Relaxed structures from a DFT study of Fe on Ti's site in TiO2 (P42/mnm)

They can include metastable forms and reference structures, such as a clean host or a free molecule. Learned potentials proposed many of the starting structures, and made any amorphous part.

A periodic cell (FeO52Ti25, charge -2, atomic moments summing to 3.9 μB), relaxed in r2SCAN with forces of up to 0.11 eV/Å left:
78
Lattice="9.1927 0 -2.9531 0 4.5963 -8.8593 4.5963 9.1927 0" pbc="T T T"
Ti 11.514 11.496 -10.356
Ti 6.916 6.871 -10.342
O 10.093 8.283 -10.333
O 8.305 10.081 -10.343
O 10.099 12.898 -10.33
O 8.243 5.55 -10.248
Ti 9.196 4.589 -8.955
Fe 0.002 4.596 -8.859
Ti 4.606 4.6 -8.853
O 1.422 6.013 -8.858
O 10.595 5.995 -8.854
O 3.207 7.802 -8.858
Ti 9.197 9.206 -8.878
O 6.007 10.585 -8.857
O 10.583 10.593 -8.862
O 7.805 12.379 -8.86
O 12.389 12.395 -8.862
O 5.967 6.013 -8.843
O 7.779 7.82 -8.844
Ti 4.609 9.177 -8.829
O 5.494 3.706 -7.388
O 3.689 5.489 -7.376
O 8.29 5.508 -7.374
Ti 2.278 6.881 -7.395
Ti 6.919 6.892 -7.389
O 5.494 8.298 -7.377
O 10.1 8.288 -7.382
O 3.702 10.099 -7.377
O 8.303 10.082 -7.38
O 12.884 10.103 -7.395
Ti 6.881 11.502 -7.374
Ti 11.504 11.478 -7.39
O 0.958 3.645 -7.298
Ti 9.199 4.607 -5.959
O 3.226 3.179 -5.886
O 7.777 3.221 -5.927
Ti 4.603 4.592 -5.893
O 5.996 5.994 -5.906
O 10.591 5.993 -5.909
O 3.203 7.796 -5.903
O 7.798 7.794 -5.906
Ti 4.594 9.182 -5.853
Ti 9.193 9.197 -5.919
O 6.017 10.567 -5.884
O 10.568 10.609 -5.925
O 12.836 10.143 -4.513
Ti 2.291 2.31 -4.422
Ti 6.914 2.285 -4.438
O 0.91 3.686 -4.417
O 5.491 3.706 -4.431
O 10.091 3.689 -4.434
O 3.694 5.501 -4.429
O 8.3 5.49 -4.434
Ti 2.302 6.893 -4.43
Ti 6.876 6.897 -4.424
Ti 11.515 6.906 -4.417
O 5.503 8.28 -4.437
O 10.104 8.299 -4.435
O 8.299 10.083 -4.423
O 5.989 1.409 -2.952
O 7.786 3.203 -2.955
Ti 9.184 4.61 -2.982
O 6.015 5.968 -2.967
O 10.587 5.986 -2.954
O 3.199 7.794 -2.957
O 7.826 7.775 -2.969
O 12.371 7.775 -2.953
Ti 9.186 9.188 -2.959
O 1.404 1.394 -2.949
O 3.211 3.196 -2.949
Ti 4.598 4.581 -2.933
Ti 4.6 9.198 -2.857
O 5.55 8.238 -1.563
O 3.695 0.891 -1.482
Ti 2.279 2.293 -1.457
O 5.488 3.708 -1.468
O 3.7 5.505 -1.478
Ti 6.877 6.914 -1.47

A periodic cell (FeO52Ti25, atomic moments summing to 3.9 μB), relaxed in r2SCAN with forces of up to 0.11 eV/Å left:
78
Lattice="9.1927 0 -2.9531 0 4.5963 -8.8593 4.5963 9.1927 0" pbc="T T T"
O 8.318 5.472 -10.417
Ti 11.503 11.499 -10.354
Ti 6.887 6.905 -10.35
O 10.095 8.3 -10.334
O 8.286 10.092 -10.33
O 10.085 12.883 -10.339
Fe 0.003 4.598 -8.859
Ti 4.606 4.593 -8.86
Ti 9.194 4.593 -8.881
O 1.442 6.037 -8.857
O 6.015 5.98 -8.871
O 10.59 5.989 -8.865
O 3.218 7.812 -8.859
O 7.81 7.778 -8.871
Ti 9.213 9.196 -8.86
O 5.995 10.592 -8.856
O 7.801 12.391 -8.855
O 12.397 12.39 -8.864
Ti 4.593 9.188 -8.848
O 10.591 10.584 -8.841
O 5.473 12.912 -7.462
O 5.505 3.692 -7.375
O 3.714 5.503 -7.383
O 8.293 5.488 -7.403
Ti 2.294 6.888 -7.396
Ti 6.904 6.9 -7.392
O 5.506 8.292 -7.379
O 10.09 8.289 -7.38
O 3.7 10.085 -7.375
O 8.288 10.092 -7.381
O 12.899 10.091 -7.361
Ti 6.905 11.477 -7.383
Ti 11.495 11.482 -7.381
O 3.186 3.214 -5.916
O 7.813 3.182 -5.898
Ti 4.604 4.606 -5.91
Ti 9.2 4.606 -5.917
O 5.997 5.999 -5.905
O 10.586 5.989 -5.921
O 3.207 7.8 -5.891
O 7.795 7.789 -5.906
Ti 4.589 9.185 -5.894
Ti 9.194 9.182 -5.901
O 5.98 10.606 -5.913
O 10.607 10.574 -5.896
O 0.893 3.698 -4.451
Ti 2.3 2.304 -4.433
Ti 6.891 2.311 -4.429
O 5.505 3.697 -4.431
O 10.093 3.704 -4.437
O 3.702 5.499 -4.431
O 8.287 5.497 -4.432
Ti 2.302 6.893 -4.429
Ti 6.891 6.891 -4.422
Ti 11.501 6.898 -4.416
O 5.5 8.3 -4.408
O 10.078 8.286 -4.428
O 8.288 10.097 -4.436
O 8.32 0.877 -4.349
O 5.992 1.397 -2.956
O 3.202 3.204 -2.97
O 7.798 3.197 -2.956
Ti 9.203 4.597 -2.963
O 10.575 5.977 -2.953
O 12.351 7.752 -2.955
Ti 9.186 9.194 -2.951
O 1.396 1.399 -2.947
Ti 4.583 4.592 -2.949
O 5.982 6.011 -2.941
O 3.203 7.8 -2.947
O 7.779 7.808 -2.94
Ti 4.605 9.192 -2.928
O 3.708 0.906 -1.473
Ti 2.292 2.291 -1.46
O 5.507 3.697 -1.481
O 3.698 5.489 -1.478
Ti 6.909 6.877 -1.463
O 5.475 8.318 -1.395

A periodic cell (FeO52Ti25, charge +2), relaxed in r2SCAN with forces of up to 0.26 eV/Å left:
78
Lattice="9.1927 0 -2.9531 0 4.5963 -8.8593 4.5963 9.1927 0" pbc="T T T"
O 8.352 5.461 -10.443
Ti 6.874 6.931 -10.35
O 10.103 8.282 -10.338
O 8.295 10.097 -10.325
Ti 11.516 11.555 -10.331
O 10.083 12.887 -10.332
Ti 4.608 4.616 -8.855
O 1.357 5.948 -8.855
O 6.025 5.971 -8.869
O 10.583 5.988 -8.879
O 3.178 7.772 -8.855
O 7.818 7.762 -8.871
O 5.98 10.588 -8.857
O 7.8 12.392 -8.855
O 12.406 12.405 -8.865
Ti 9.175 4.587 -8.812
Fe 0.15 4.737 -8.847
Ti 4.591 9.217 -8.846
Ti 9.222 9.197 -8.846
O 10.605 10.586 -8.848
O 0.873 3.752 -7.481
O 5.502 3.686 -7.365
O 3.701 5.501 -7.385
O 8.293 5.486 -7.38
Ti 6.885 6.91 -7.394
O 5.491 8.286 -7.38
O 10.091 8.284 -7.374
O 3.688 10.077 -7.375
O 8.29 10.088 -7.383
O 12.898 10.093 -7.364
Ti 6.93 11.487 -7.413
Ti 11.451 11.462 -7.356
Ti 11.445 6.847 -7.32
Ti 2.377 6.943 -7.301
O 3.155 3.216 -5.924
O 7.815 3.164 -5.878
Ti 4.616 4.606 -5.894
Ti 9.182 4.602 -5.872
O 5.991 5.997 -5.9
O 10.588 5.991 -5.89
O 3.199 7.79 -5.878
O 7.79 7.791 -5.905
Ti 4.595 9.217 -5.91
Ti 9.193 9.173 -5.887
O 5.969 10.614 -5.925
O 10.619 10.566 -5.884
Ti 2.275 2.283 -4.458
Ti 6.91 2.315 -4.393
O 0.896 3.697 -4.433
O 5.491 3.693 -4.426
O 10.098 3.699 -4.416
O 3.691 5.494 -4.422
O 8.289 5.499 -4.418
Ti 6.911 6.892 -4.438
Ti 11.546 6.948 -4.367
O 5.498 8.301 -4.418
O 10.072 8.287 -4.414
O 8.279 10.1 -4.435
O 8.346 0.867 -4.314
O 3.189 3.2 -2.97
O 7.799 3.203 -2.951
Ti 4.614 4.639 -2.951
Ti 4.611 9.18 -2.982
O 1.389 1.394 -2.921
O 5.99 1.392 -2.947
Ti 9.255 4.618 -2.932
O 5.975 6.021 -2.933
O 10.605 6.011 -2.941
O 3.205 7.802 -2.933
O 7.756 7.819 -2.93
O 12.422 7.823 -2.94
Ti 9.189 9.206 -2.947
O 3.687 0.908 -1.458
Ti 2.361 2.364 -1.531
O 5.494 3.69 -1.475
O 3.688 5.485 -1.472
Ti 6.923 6.874 -1.463
O 5.461 8.342 -1.365

A periodic cell (FeO52Ti25, charge +2, atomic moments summing to 3.7 μB), relaxed in r2SCAN with forces of up to 0.14 eV/Å left:
78
Lattice="9.1927 0 -2.9531 0 4.5963 -8.8593 4.5963 9.1927 0" pbc="T T T"
O 8.328 5.472 -10.438
Ti 6.879 6.918 -10.348
O 10.101 8.297 -10.342
O 8.299 10.102 -10.335
Ti 11.504 11.517 -10.322
O 10.094 12.884 -10.342
Fe 0.008 4.607 -8.858
Ti 4.607 4.591 -8.858
Ti 9.19 4.59 -8.852
O 1.343 5.936 -8.86
O 6.022 5.972 -8.872
O 10.584 5.986 -8.865
O 3.173 7.764 -8.863
O 7.814 7.781 -8.871
Ti 4.58 9.188 -8.857
Ti 9.211 9.193 -8.856
O 5.987 10.574 -8.861
O 10.606 10.592 -8.857
O 7.802 12.389 -8.862
O 12.407 12.398 -8.862
O 5.47 12.916 -7.481
O 5.502 3.687 -7.373
O 3.702 5.498 -7.39
O 8.3 5.492 -7.402
Ti 2.297 6.881 -7.37
Ti 6.897 6.901 -7.393
Ti 11.486 6.888 -7.375
O 5.493 8.279 -7.382
O 10.096 8.291 -7.38
O 3.693 10.085 -7.384
O 8.295 10.098 -7.388
O 12.896 10.086 -7.364
Ti 6.904 11.476 -7.4
Ti 11.488 11.476 -7.362
O 3.178 3.21 -5.921
O 7.817 3.184 -5.893
Ti 4.608 4.604 -5.911
Ti 9.197 4.602 -5.899
O 5.995 5.99 -5.904
O 10.597 5.998 -5.899
O 3.193 7.788 -5.912
O 7.796 7.797 -5.908
Ti 4.59 9.189 -5.91
Ti 9.19 9.181 -5.901
O 5.974 10.604 -5.92
O 10.614 10.577 -5.891
Ti 2.303 2.302 -4.452
Ti 6.894 2.318 -4.413
O 0.897 3.702 -4.448
O 5.497 3.689 -4.423
O 10.099 3.701 -4.427
O 3.695 5.495 -4.431
O 8.298 5.508 -4.43
Ti 6.9 6.888 -4.425
Ti 11.511 6.918 -4.427
O 5.493 8.295 -4.41
O 10.089 8.29 -4.423
O 8.289 10.1 -4.438
O 8.324 0.874 -4.33
O 1.386 1.389 -2.95
O 5.991 1.398 -2.95
O 3.186 3.194 -2.956
O 7.804 3.215 -2.952
Ti 4.584 4.605 -2.955
Ti 9.223 4.601 -2.952
O 12.446 7.848 -2.952
Ti 4.613 9.189 -2.956
Ti 9.188 9.198 -2.953
O 5.977 6.007 -2.94
O 10.618 6.022 -2.949
O 3.209 7.803 -2.947
O 7.771 7.814 -2.941
O 3.698 0.903 -1.469
Ti 2.298 2.282 -1.497
O 5.494 3.685 -1.477
O 3.691 5.49 -1.47
Ti 6.914 6.872 -1.467
O 5.468 8.319 -1.376

A periodic cell (FeO52Ti25, charge +4), relaxed in r2SCAN with forces of up to 0.32 eV/Å left:
78
Lattice="9.1927 0 -2.9531 0 4.5963 -8.8593 4.5963 9.1927 0" pbc="T T T"
Fe 13.546 13.7 -11.732
O 8.352 5.515 -10.454
Ti 6.827 6.992 -10.329
O 10.111 8.232 -10.345
O 8.332 10.064 -10.321
O 10.108 12.885 -10.344
Ti 11.428 11.416 -10.219
Ti 4.593 4.658 -8.874
O 6.036 5.975 -8.874
O 10.62 6.01 -8.883
O 3.112 7.716 -8.875
O 7.815 7.766 -8.862
Ti 4.516 9.226 -8.874
O 5.961 10.633 -8.889
O 12.37 12.421 -8.879
Ti 9.27 4.589 -8.789
Ti 9.194 9.088 -8.809
O 10.598 10.575 -8.821
O 7.83 12.381 -8.85
Ti 6.873 11.547 -7.456
O 5.503 3.721 -7.365
O 3.69 5.522 -7.407
O 8.289 5.488 -7.362
Ti 6.881 6.856 -7.357
O 5.48 8.285 -7.408
O 10.098 8.284 -7.355
O 3.685 10.072 -7.376
O 8.283 10.078 -7.398
O 12.883 10.133 -7.403
O 5.378 12.89 -7.411
Ti 11.489 6.893 -7.294
Ti 11.466 11.584 -7.347
Ti 2.458 7.015 -7.219
O 3.164 3.24 -5.951
O 7.81 3.169 -5.866
Ti 4.581 4.595 -5.897
Ti 9.096 4.589 -5.862
O 5.984 6.021 -5.888
O 10.582 5.993 -5.892
O 7.778 7.805 -5.894
Ti 4.723 9.217 -5.947
Ti 9.156 9.254 -5.901
O 5.998 10.617 -5.941
O 10.601 10.596 -5.892
O 3.234 7.826 -5.833
Ti 2.323 2.296 -4.483
Ti 6.828 2.281 -4.368
O 0.905 3.716 -4.434
O 5.481 3.731 -4.421
O 10.091 3.65 -4.416
O 3.689 5.515 -4.419
O 8.293 5.492 -4.404
Ti 11.391 6.851 -4.433
Ti 6.907 6.956 -4.428
O 5.485 8.34 -4.387
O 10.101 8.296 -4.419
O 8.287 10.112 -4.436
O 12.819 10.036 -4.308
O 1.372 1.439 -3.001
O 3.206 3.204 -2.981
Ti 9.249 4.511 -2.959
Ti 4.641 4.703 -2.965
O 12.476 7.799 -2.987
Ti 4.493 9.316 -3.043
O 5.967 1.421 -2.924
O 7.787 3.21 -2.95
O 10.606 6.002 -2.93
O 5.959 6.076 -2.899
O 3.222 7.802 -2.898
O 7.795 7.806 -2.935
Ti 9.226 9.15 -2.939
Ti 2.375 2.346 -1.62
O 3.717 0.912 -1.482
O 5.48 3.719 -1.469
O 3.649 5.473 -1.47
Ti 7.062 6.778 -1.471
O 5.634 8.581 -1.309
O 1.38 0.539 -0.524

A periodic cell (FeO52Ti25, charge +4, atomic moments summing to 3.7 μB), relaxed in r2SCAN:
78
Lattice="9.1927 0 -2.9531 0 4.5963 -8.8593 4.5963 9.1927 0" pbc="T T T"
O 8.331 5.475 -10.436
Ti 6.864 6.936 -10.349
O 10.099 8.276 -10.346
O 8.307 10.098 -10.336
Ti 11.494 11.506 -10.301
O 10.099 12.884 -10.344
Ti 4.611 4.596 -8.867
O 1.322 5.907 -8.859
O 6.023 5.971 -8.873
O 10.585 5.979 -8.862
O 3.165 7.765 -8.864
O 7.812 7.783 -8.872
Ti 4.576 9.199 -8.856
Ti 9.215 9.167 -8.858
O 5.992 10.569 -8.862
O 10.606 10.587 -8.857
O 7.802 12.387 -8.862
O 12.404 12.402 -8.86
Fe 4.6 13.787 -8.858
Ti 9.194 4.588 -8.843
O 5.461 12.915 -7.483
O 5.501 3.685 -7.374
O 3.697 5.499 -7.396
O 8.301 5.5 -7.399
Ti 6.883 6.895 -7.389
Ti 11.479 6.88 -7.369
O 5.489 8.274 -7.38
O 10.097 8.283 -7.379
O 3.697 10.093 -7.385
O 8.298 10.091 -7.392
O 12.893 10.091 -7.369
Ti 6.925 11.466 -7.411
Ti 2.333 6.9 -7.346
Ti 11.477 11.481 -7.349
O 3.175 3.212 -5.926
O 7.813 3.187 -5.891
Ti 4.605 4.598 -5.913
Ti 9.182 4.595 -5.897
O 5.997 5.986 -5.903
O 10.599 5.993 -5.896
O 3.195 7.793 -5.907
O 7.793 7.799 -5.911
Ti 4.602 9.2 -5.913
Ti 9.19 9.189 -5.893
O 5.979 10.6 -5.924
O 10.613 10.571 -5.889
Ti 2.296 2.301 -4.461
Ti 6.887 2.328 -4.401
O 0.899 3.695 -4.442
O 5.494 3.695 -4.423
O 10.092 3.687 -4.425
O 3.695 5.5 -4.432
O 8.3 5.51 -4.431
Ti 6.904 6.9 -4.428
Ti 11.498 6.917 -4.437
O 5.493 8.287 -4.412
O 10.088 8.285 -4.418
O 8.289 10.099 -4.438
O 8.332 0.873 -4.33
O 1.388 1.384 -2.953
O 5.99 1.4 -2.95
O 3.19 3.199 -2.961
O 7.796 3.215 -2.951
Ti 4.591 4.626 -2.956
Ti 9.243 4.613 -2.957
O 12.453 7.86 -2.955
Ti 4.602 9.205 -2.969
O 5.981 6.005 -2.938
O 10.621 6.014 -2.948
O 3.207 7.805 -2.948
O 7.769 7.813 -2.939
Ti 9.19 9.203 -2.949
O 3.686 0.903 -1.464
Ti 2.321 2.314 -1.523
O 5.487 3.688 -1.475
O 3.692 5.502 -1.47
Ti 6.942 6.859 -1.465
O 5.465 8.313 -1.376

A periodic cell (FeO52Ti25, charge -3, atomic moments summing to 0.9 μB), relaxed in r2SCAN with forces of up to 0.19 eV/Å left:
78
Lattice="9.1927 0 -2.9531 0 4.5963 -8.8593 4.5963 9.1927 0" pbc="T T T"
Ti 6.915 6.87 -10.353
Ti 11.517 11.499 -10.376
O 8.271 5.527 -10.328
O 10.099 8.296 -10.335
O 8.314 10.094 -10.342
O 10.101 12.897 -10.335
Ti 9.203 4.593 -9
Fe 0.008 4.598 -8.859
Ti 4.617 4.595 -8.856
O 1.409 6.003 -8.869
O 10.596 5.991 -8.86
O 3.209 7.801 -8.853
O 7.792 7.809 -8.858
Ti 9.217 9.212 -8.884
O 6.014 10.578 -8.861
O 7.818 12.376 -8.86
O 12.401 12.399 -8.87
O 5.994 6.005 -8.85
Ti 4.614 9.178 -8.825
O 10.591 10.601 -8.847
O 5.507 3.707 -7.383
O 3.699 5.489 -7.381
O 8.299 5.506 -7.391
Ti 2.268 6.855 -7.412
Ti 6.94 6.901 -7.392
O 5.503 8.295 -7.378
O 10.104 8.293 -7.384
O 3.707 10.089 -7.373
O 8.304 10.082 -7.38
O 12.899 10.102 -7.379
Ti 6.893 11.496 -7.376
Ti 11.53 11.492 -7.402
O 5.539 12.855 -7.367
Ti 9.223 4.629 -5.966
O 3.216 3.187 -5.897
O 7.789 3.219 -5.91
Ti 4.605 4.591 -5.895
O 6.002 5.999 -5.909
O 10.596 6.001 -5.906
O 3.21 7.793 -5.905
O 7.801 7.794 -5.902
Ti 9.206 9.208 -5.918
O 6.015 10.575 -5.901
O 10.588 10.606 -5.915
Ti 4.582 9.171 -5.848
O 8.266 0.938 -4.444
Ti 2.275 2.305 -4.421
Ti 6.916 2.3 -4.445
O 0.906 3.692 -4.434
O 5.499 3.71 -4.432
O 10.096 3.704 -4.438
O 3.7 5.5 -4.428
O 8.301 5.499 -4.435
Ti 2.312 6.899 -4.431
Ti 6.866 6.9 -4.428
Ti 11.532 6.935 -4.403
O 5.506 8.288 -4.421
O 10.105 8.305 -4.432
O 8.297 10.088 -4.428
O 5.985 1.417 -2.953
O 3.213 3.193 -2.964
O 7.791 3.214 -2.951
Ti 9.183 4.613 -2.987
O 6.013 5.984 -2.955
O 10.595 5.994 -2.961
O 3.208 7.805 -2.953
O 7.81 7.789 -2.962
Ti 9.181 9.197 -2.958
O 1.403 1.395 -2.943
Ti 4.588 4.577 -2.927
O 12.395 7.791 -2.943
Ti 4.604 9.203 -2.811
O 3.703 0.896 -1.477
O 5.49 3.699 -1.47
O 3.707 5.499 -1.479
Ti 6.881 6.913 -1.466
O 5.533 8.266 -1.484
Ti 2.283 2.299 -1.444

A periodic cell (FeO52Ti25, charge -3, atomic moments summing to 3 μB), relaxed in r2SCAN with forces of up to 0.20 eV/Å left:
78
Lattice="9.1927 0 -2.9531 0 4.5963 -8.8593 4.5963 9.1927 0" pbc="T T T"
Ti 11.512 11.492 -10.352
Ti 6.913 6.872 -10.346
O 10.091 8.28 -10.333
O 8.307 10.082 -10.343
O 10.099 12.896 -10.329
O 8.248 5.55 -10.247
Fe 0.002 4.596 -8.859
Ti 4.61 4.608 -8.855
Ti 9.197 4.587 -8.947
O 1.425 6.009 -8.859
O 10.593 5.989 -8.854
O 3.203 7.801 -8.858
Ti 9.2 9.206 -8.88
O 6.013 10.58 -8.859
O 10.583 10.594 -8.858
O 7.8 12.375 -8.859
O 12.388 12.402 -8.86
O 5.972 6.015 -8.842
O 7.776 7.823 -8.848
Ti 4.605 9.171 -8.825
O 5.493 3.705 -7.39
O 3.689 5.488 -7.38
O 8.292 5.511 -7.37
Ti 2.276 6.88 -7.389
Ti 6.925 6.899 -7.385
O 5.496 8.297 -7.381
O 10.097 8.288 -7.381
O 3.704 10.102 -7.379
O 8.303 10.08 -7.379
O 12.886 10.104 -7.397
Ti 6.883 11.497 -7.373
Ti 11.502 11.487 -7.391
O 0.952 3.643 -7.299
Ti 9.206 4.607 -5.96
O 3.225 3.176 -5.892
O 7.774 3.228 -5.923
Ti 4.595 4.591 -5.893
O 6 5.992 -5.909
O 10.591 5.991 -5.908
O 3.202 7.797 -5.903
O 7.794 7.796 -5.902
Ti 4.588 9.181 -5.852
Ti 9.2 9.198 -5.918
O 6.019 10.561 -5.888
O 10.569 10.612 -5.92
O 12.842 10.145 -4.513
Ti 2.292 2.301 -4.421
Ti 6.911 2.291 -4.438
O 0.907 3.685 -4.414
O 5.49 3.708 -4.432
O 10.089 3.686 -4.432
O 3.697 5.501 -4.43
O 8.298 5.491 -4.431
Ti 2.301 6.894 -4.429
Ti 6.869 6.89 -4.427
Ti 11.518 6.908 -4.423
O 5.502 8.277 -4.442
O 10.105 8.3 -4.432
O 8.3 10.084 -4.422
O 1.406 1.386 -2.952
O 5.993 1.413 -2.953
O 3.211 3.194 -2.953
O 7.781 3.208 -2.952
Ti 9.188 4.617 -2.986
O 6.017 5.964 -2.964
O 10.59 5.987 -2.953
O 3.2 7.8 -2.957
O 7.821 7.773 -2.969
O 12.368 7.779 -2.952
Ti 9.183 9.18 -2.957
Ti 4.594 4.582 -2.931
Ti 4.597 9.201 -2.864
O 5.546 8.238 -1.565
O 3.695 0.892 -1.482
Ti 2.28 2.296 -1.46
O 5.486 3.706 -1.468
O 3.703 5.508 -1.478
Ti 6.88 6.915 -1.466

A periodic cell (FeO52Ti25, charge -3, atomic moments summing to 4.8 μB), relaxed in r2SCAN:
78
Lattice="9.1927 0 -2.9531 0 4.5963 -8.8593 4.5963 9.1927 0" pbc="T T T"
Ti 6.915 6.873 -10.35
Ti 11.515 11.499 -10.361
O 10.091 8.285 -10.334
O 8.306 10.085 -10.344
O 10.1 12.898 -10.329
O 8.244 5.55 -10.245
Ti 9.197 4.588 -8.951
Fe 0.002 4.596 -8.859
Ti 4.609 4.61 -8.855
O 1.418 6.006 -8.859
O 10.593 5.992 -8.855
O 3.208 7.8 -8.86
Ti 9.199 9.207 -8.878
O 6.011 10.579 -8.859
O 10.585 10.598 -8.861
O 7.803 12.375 -8.858
O 12.387 12.4 -8.856
O 5.972 6.016 -8.84
O 7.776 7.825 -8.846
Ti 4.603 9.172 -8.83
O 5.494 3.703 -7.39
O 3.689 5.487 -7.377
O 8.294 5.513 -7.371
Ti 2.276 6.879 -7.391
Ti 6.925 6.899 -7.386
O 5.496 8.295 -7.38
O 10.098 8.291 -7.382
O 3.706 10.099 -7.378
O 8.303 10.082 -7.379
O 12.886 10.1 -7.396
Ti 6.882 11.497 -7.372
Ti 11.498 11.486 -7.391
O 0.952 3.641 -7.295
Ti 9.204 4.605 -5.957
O 3.228 3.174 -5.893
O 7.775 3.229 -5.924
Ti 4.596 4.59 -5.894
O 6 5.992 -5.91
O 10.591 5.994 -5.906
O 3.203 7.794 -5.905
O 7.794 7.796 -5.901
Ti 4.589 9.183 -5.855
Ti 9.199 9.199 -5.917
O 6.018 10.559 -5.888
O 10.566 10.614 -5.919
O 12.842 10.147 -4.516
Ti 2.296 2.302 -4.421
Ti 6.912 2.291 -4.439
O 0.908 3.688 -4.416
O 5.491 3.707 -4.432
O 10.088 3.689 -4.434
O 3.696 5.498 -4.429
O 8.298 5.493 -4.432
Ti 2.301 6.894 -4.429
Ti 6.869 6.889 -4.426
Ti 11.517 6.909 -4.421
O 5.5 8.275 -4.44
O 10.105 8.301 -4.434
O 8.299 10.085 -4.422
O 1.407 1.388 -2.955
O 5.991 1.413 -2.953
O 3.209 3.19 -2.951
O 7.783 3.209 -2.952
Ti 9.19 4.616 -2.982
O 6.018 5.963 -2.965
O 10.586 5.988 -2.952
O 3.201 7.796 -2.956
O 7.822 7.772 -2.971
O 12.375 7.782 -2.953
Ti 9.184 9.178 -2.957
Ti 4.595 4.581 -2.933
Ti 4.597 9.2 -2.861
O 5.549 8.238 -1.567
O 3.694 0.89 -1.482
Ti 2.278 2.289 -1.451
O 5.487 3.703 -1.468
O 3.703 5.504 -1.478
Ti 6.878 6.915 -1.461

A periodic cell (FeO52Ti25, charge -1, atomic moments summing to 4.9 μB), relaxed in r2SCAN:
78
Lattice="9.1927 0 -2.9531 0 4.5963 -8.8593 4.5963 9.1927 0" pbc="T T T"
O 8.278 5.512 -10.289
Ti 6.936 6.858 -10.346
O 10.09 8.292 -10.334
O 8.298 10.088 -10.34
Ti 11.513 11.503 -10.346
O 10.097 12.893 -10.33
Fe 0.003 4.596 -8.859
Ti 4.606 4.613 -8.855
Ti 9.199 4.586 -8.867
O 1.41 6.003 -8.858
O 10.589 5.993 -8.853
O 3.203 7.797 -8.858
O 7.793 7.803 -8.852
Ti 4.602 9.17 -8.861
Ti 9.187 9.213 -8.868
O 5.996 10.592 -8.857
O 10.589 10.592 -8.863
O 7.794 12.392 -8.861
O 12.396 12.393 -8.854
O 5.985 6.002 -8.849
O 5.494 3.696 -7.389
O 3.693 5.493 -7.38
O 8.296 5.501 -7.375
Ti 2.283 6.882 -7.388
Ti 6.911 6.899 -7.384
O 5.499 8.293 -7.382
O 10.096 8.293 -7.381
O 3.702 10.096 -7.382
O 8.298 10.091 -7.378
O 12.886 10.094 -7.391
Ti 6.871 11.517 -7.387
Ti 11.483 11.492 -7.381
O 0.92 3.679 -7.338
O 3.212 3.192 -5.899
O 7.792 3.205 -5.918
Ti 4.603 4.595 -5.89
Ti 9.2 4.595 -5.91
O 5.996 5.992 -5.908
O 10.593 5.994 -5.905
O 3.2 7.794 -5.907
O 7.798 7.796 -5.903
Ti 4.593 9.193 -5.902
Ti 9.192 9.193 -5.921
O 6.002 10.583 -5.894
O 10.582 10.596 -5.912
O 12.874 10.109 -4.473
Ti 2.311 2.296 -4.431
Ti 6.923 2.271 -4.425
O 0.908 3.694 -4.42
O 5.495 3.697 -4.434
O 10.092 3.693 -4.43
O 3.697 5.495 -4.43
O 8.295 5.495 -4.429
Ti 2.301 6.894 -4.429
Ti 6.882 6.889 -4.428
Ti 11.511 6.906 -4.423
O 5.498 8.287 -4.437
O 10.1 8.295 -4.431
O 8.299 10.092 -4.422
O 1.398 1.395 -2.957
O 5.999 1.396 -2.951
O 7.798 3.196 -2.955
Ti 9.191 4.618 -2.95
O 6.001 5.985 -2.96
O 10.591 5.991 -2.953
O 3.204 7.795 -2.959
O 7.808 7.786 -2.962
O 12.384 7.785 -2.953
Ti 9.187 9.175 -2.957
O 3.205 3.196 -2.949
Ti 4.607 4.574 -2.944
Ti 4.596 9.202 -2.945
O 3.697 0.896 -1.482
Ti 2.28 2.286 -1.466
O 5.496 3.7 -1.471
O 3.704 5.497 -1.477
Ti 6.857 6.929 -1.466
O 5.516 8.276 -1.522

A periodic cell (FeO52Ti25, charge +1, atomic moments summing to 2.9 μB), relaxed in r2SCAN with forces of up to 0.14 eV/Å left:
78
Lattice="9.1927 0 -2.9531 0 4.5963 -8.8593 4.5963 9.1927 0" pbc="T T T"
O 8.327 5.466 -10.436
Ti 6.879 6.916 -10.345
O 10.103 8.303 -10.339
O 8.299 10.101 -10.333
Ti 11.505 11.514 -10.328
O 10.091 12.887 -10.341
Fe 0.002 4.597 -8.859
Ti 4.606 4.59 -8.86
Ti 9.19 4.591 -8.857
O 1.355 5.951 -8.86
O 6.023 5.974 -8.871
O 10.584 5.987 -8.867
O 3.176 7.765 -8.863
O 7.816 7.779 -8.871
Ti 4.577 9.185 -8.853
Ti 9.218 9.19 -8.861
O 5.989 10.579 -8.861
O 10.607 10.597 -8.855
O 7.798 12.387 -8.859
O 12.408 12.396 -8.863
O 5.467 12.92 -7.485
O 5.503 3.689 -7.374
O 3.708 5.497 -7.385
O 8.301 5.49 -7.4
Ti 2.289 6.872 -7.384
Ti 6.901 6.901 -7.392
O 5.493 8.283 -7.384
O 10.098 8.294 -7.382
O 3.693 10.08 -7.382
O 8.295 10.096 -7.387
O 12.896 10.085 -7.362
Ti 6.907 11.466 -7.398
Ti 11.489 11.481 -7.362
O 3.177 3.211 -5.92
O 7.82 3.182 -5.892
Ti 4.606 4.608 -5.912
Ti 9.202 4.606 -5.901
O 5.999 5.995 -5.903
O 10.598 6.004 -5.902
O 3.195 7.785 -5.91
O 7.794 7.793 -5.908
Ti 4.589 9.185 -5.91
Ti 9.191 9.179 -5.899
O 5.973 10.607 -5.92
O 10.616 10.578 -5.891
Ti 2.306 2.306 -4.451
Ti 6.889 2.321 -4.414
O 0.897 3.704 -4.449
O 5.498 3.693 -4.425
O 10.1 3.709 -4.43
O 3.695 5.494 -4.429
O 8.3 5.506 -4.427
Ti 2.302 6.893 -4.429
Ti 6.893 6.888 -4.421
Ti 11.506 6.915 -4.428
O 5.493 8.299 -4.412
O 10.085 8.292 -4.426
O 8.29 10.099 -4.438
O 8.326 0.869 -4.326
O 5.995 1.401 -2.953
O 3.186 3.191 -2.957
O 7.805 3.21 -2.951
Ti 9.218 4.601 -2.958
O 12.439 7.837 -2.952
Ti 4.609 9.194 -2.953
Ti 9.186 9.197 -2.95
O 1.386 1.392 -2.948
Ti 4.577 4.598 -2.95
O 5.977 6.01 -2.941
O 10.617 6.023 -2.949
O 3.209 7.802 -2.946
O 7.77 7.814 -2.94
O 3.702 0.902 -1.471
Ti 2.289 2.276 -1.485
O 5.494 3.688 -1.478
O 3.691 5.485 -1.472
Ti 6.916 6.869 -1.467
O 5.466 8.323 -1.376
